DFT results

ScMn6Ge6 (P6/mmm), +3% uniaxial strain along [1-100], other dimensions held / DFT (PBE) / density of states within about 0.4 eV of the Fermi level 0.534 states/eV per atom / spin polarisation near the Fermi level 1.72 % / largest spin moment on one atom 2.092 μB / energy relative to the unstrained cell 10.23 meV/atom / uniaxial stress, positive in tension 7.431 GPa [expt.: unstrained ScMn6Ge6 (P6/mmm): ordered moment = 1.94 μB (for Mn, 300 K, neutron powder diffraction)]
CaPbTi2O6 (Pmm2), on the lattice of SrPbTi2O6 / DFT (PBE) / mean distance to the nearest neighbour 1.979 Å / mean distance from the Ca site to its 8 nearest neighbours 2.552 Å
Fe2PtNi (P2/m), +1.5% biaxial strain in the (001) plane / DFT (PBE) / net moment 1.6 μB per atom
ordered Ga0.75Al0.25P (P-4m2, #115) / GW (G0W0 from PBE) / calculated band gap 2.1 eV